DFT results

[r2SCAN+rVV10] AgBiS2 in P4/mmm, no. 123: V/N = 21.9 Å^3/atom [experimental value: AgBiS2 (P-3m1): volume = 22.79 Å³/atom (diffraction)]